Computed values

MgHfSe3 (space group R-3); r2SCAN meta-GGA; volume 24.0 Å3/atom
O5V2 (space group Pnnm, no. 58); r2SCAN meta-GGA; volume 13.0 Å3/atom; vs experimental value: O5V2 (Pmmn): volume = 12.80 Å³/atom (292 K, diffraction)